DFT-LDA run on AlB3P4 in P-43m, +1.5% uniaxial strain along [111] finished: a-axis lattice constant = 4.769 Å, crystal density = 2.808 g/cm³, average distance from each atom to its closest neighbor = 2.038 Å, d_min(Al–first shell) = 2.218 Å, longest Al–X distance (X = first-shell neighbor) = 2.229 Å, mean transverse strain ε_trans = -0.238 %
DFT (PBEsol) run on ScGaB2N4 in P-42m, -0.8% uniaxial strain along [110] finished: a-axis lattice constant = 3.984 Å, length of lattice vector c = 4.468 Å, crystal density = 4.502 g/cm³, average distance from each atom to its closest neighbor = 1.724 Å, d_min(N–first shell) = 1.636 Å, longest N–X distance (X = first-shell neighbor) = 1.648 Å
DFT (PBE) run on Ga4AlP5 in Cm, ε_biax = -1% in the (001) plane finished: a-axis lattice constant = 12.78 Å, length of lattice vector b = 3.855 Å, length of lattice vector c = 9.541 Å, crystal density = 3.718 g/cm³, average distance from each atom to its closest neighbor = 2.369 Å, d_min(Ga–first shell) = 2.369 Å
DFT-LDA run on ZrSi5N8 in I-4, ε_biax = +0.75% in the (001) plane finished: a-axis lattice constant = 6.698 Å, length of lattice vector c = 6.461 Å, crystal density = 3.938 g/cm³, average distance from each atom to its closest neighbor = 1.749 Å, d_min(Si–first shell) = 1.698 Å, longest Si–X distance (X = first-shell neighbor) = 1.806 Å
DFT-LDA run on CoNiCu2 in P4mm finished: a-axis lattice constant = 2.447 Å, length of lattice vector c = 6.992 Å, crystal density = 9.703 g/cm³, average distance from each atom to its closest neighbor = 2.413 Å, d_min(Cu–first shell) = 2.447 Å, longest Cu–X distance (X = first-shell neighbor) = 2.499 Å
DFT (PBEsol) run on InAl3N4 in P3m1, ε_biax = -2% in the (0001) plane finished: a-axis lattice constant = 3.143 Å, length of lattice vector c = 21.16 Å, crystal density = 4.620 g/cm³, average distance from each atom to its closest neighbor = 1.905 Å, d_min(Al–first shell) = 1.865 Å, longest Al–X distance (X = first-shell neighbor) = 1.914 Å
DFT (PBEsol) run on W2MoO9 in P-3m1, -1.6% [0001] uniaxial strain finished: a-axis lattice constant = 5.410 Å, length of lattice vector c = 6.479 Å, crystal density = 6.144 g/cm³, average distance from each atom to its closest neighbor = 1.896 Å, d_min(W–first shell) = 1.902 Å, longest W–X distance (X = first-shell neighbor) = 1.902 Å
DFT (PBEsol) run on FeNiB2 in Amm2, +1% uniaxial strain along [010] finished: a-axis lattice constant = 2.978 Å, length of lattice vector b = 2.880 Å, length of lattice vector c = 7.252 Å, crystal density = 7.269 g/cm³, average distance from each atom to its closest neighbor = 1.945 Å, d_min(Ni–first shell) = 2.064 Å
PBE+U run on K2FeV2O7 in P-421m finished: a-axis lattice constant = 8.763 Å, length of lattice vector c = 5.626 Å
DFT (PBEsol) run on In2AlP2As in Cm, +1% uniaxial strain along [010] finished: a-axis lattice constant = 13.59 Å, length of lattice vector b = 4.141 Å, length of lattice vector c = 5.769 Å, crystal density = 4.440 g/cm³, average distance from each atom to its closest neighbor = 2.447 Å, d_min(Al–first shell) = 2.360 Å
DFT (PBE) run on ScTiFeCo3 in P63/mmc finished: a-axis lattice constant = 4.860 Å, length of lattice vector c = 15.39 Å
DFT (PBEsol) run on YInN2 in P-3m1, external pressure of 4 GPa finished: a-axis lattice constant = 3.356 Å, length of lattice vector c = 16.16 Å, crystal density = 7.322 g/cm³, average distance from each atom to its closest neighbor = 2.355 Å, d_min(In–first shell) = 2.340 Å, longest In–X distance (X = first-shell neighbor) = 2.342 Å
PBE+D3(BJ) run on W3MoS8 in P-6m2 finished: a-axis lattice constant = 3.152 Å, length of lattice vector c = 24.22 Å, crystal density = 7.203 g/cm³, average distance from each atom to its closest neighbor = 2.406 Å, d_min(W–first shell) = 2.407 Å, longest W–X distance (X = first-shell neighbor) = 2.407 Å
DFT (PBEsol) run on iron monoantimonide in Cmcm, ε_biax = -0.8% in the (001) plane finished: a-axis lattice constant = 3.934 Å, length of lattice vector b = 6.757 Å, length of lattice vector c = 5.008 Å, crystal density = 8.863 g/cm³, average distance from each atom to its closest neighbor = 2.544 Å, d_min(Fe–first shell) = 2.504 Å; vs observed: unstrained FeSb (hexagonal, P63/mmc): density 8.05 g/cm³ (X-ray diffraction)
DFT (PBEsol) run on stannite copper manganese tin sulfide finished: a-axis lattice constant = 5.415 Å, length of lattice vector c = 10.68 Å, crystal density = 4.550 g/cm³, average distance from each atom to its closest neighbor = 2.304 Å, d_min(Sn–first shell) = 2.458 Å, longest Sn–X distance (X = first-shell neighbor) = 2.458 Å; vs observed: a = 5.514, c = 10.789 Å (single crystal, 15.2 K, single-crystal neutron diffraction), density 4.343 g/cm³ (tetragonal, X-ray density)
DFT (PBEsol) run on VNbC2 in P-6m2 finished: a-axis lattice constant = 3.027 Å, length of lattice vector c = 4.970 Å, crystal density = 7.066 g/cm³, average distance from each atom to its closest neighbor = 2.114 Å, d_min(V–first shell) = 2.082 Å, longest V–X distance (X = first-shell neighbor) = 2.082 Å
DFT (PBEsol) run on Ga5AlN6 in Cm, ε_biax = +1.6% in the (010) plane finished: a-axis lattice constant = 10.67 Å, length of lattice vector b = 3.140 Å, length of lattice vector c = 9.091 Å, crystal density = 5.540 g/cm³, average distance from each atom to its closest neighbor = 1.940 Å, d_min(Al–first shell) = 1.911 Å
DFT (PBEsol) run on GaAl3O6 in R3, +3% [0001] uniaxial strain finished: a-axis lattice constant = 4.805 Å, length of lattice vector c = 13.52 Å, crystal density = 4.547 g/cm³, average distance from each atom to its closest neighbor = 1.881 Å, d_min(O–first shell) = 1.875 Å, longest O–X distance (X = first-shell neighbor) = 2.107 Å
DFT (PBE) run on Y3CoSi3 in C2/m finished: a-axis lattice constant = 10.50 Å, length of lattice vector b = 4.170 Å, length of lattice vector c = 13.48 Å, conventional-cell β = 111.1 deg
DFT (PBE) run on ZrTiGe2 in Amm2, +1.5% [100] uniaxial strain finished: a-axis lattice constant = 7.664 Å, length of lattice vector b = 3.838 Å, length of lattice vector c = 4.856 Å, crystal density = 6.611 g/cm³, average distance from each atom to its closest neighbor = 2.679 Å, d_min(Ge–first shell) = 2.643 Å
DFT (PBEsol) run on SiSn in Imm2 finished: a-axis lattice constant = 4.219 Å, length of lattice vector b = 4.248 Å, length of lattice vector c = 29.96 Å, crystal density = 4.538 g/cm³, average distance from each atom to its closest neighbor = 2.561 Å, d_min(Si–first shell) = 2.442 Å
DFT (PBE) run on AlB3N4 in P-43m, +1.5% [111] uniaxial strain finished: a-axis lattice constant = 3.854 Å, crystal density = 3.350 g/cm³, average distance from each atom to its closest neighbor = 1.645 Å, d_min(Al–first shell) = 1.789 Å, longest Al–X distance (X = first-shell neighbor) = 1.799 Å, mean transverse strain ε_trans = -0.209 %
DFT (PBEsol) run on TaNbW2 in P2/m, ε_biax = +1% in the (001) plane finished: a-axis lattice constant = 2.814 Å, length of lattice vector b = 4.568 Å, length of lattice vector c = 5.258 Å, crystal density = 16.02 g/cm³, average distance from each atom to its closest neighbor = 2.748 Å, d_min(W–first shell) = 2.745 Å
DFT (PBE) run on RuPdGe2 in P21 finished: a-axis lattice constant = 4.891 Å, length of lattice vector b = 4.944 Å, length of lattice vector c = 4.999 Å, crystal density = 9.697 g/cm³, average distance from each atom to its closest neighbor = 2.513 Å, conventional-cell β = 91.52 deg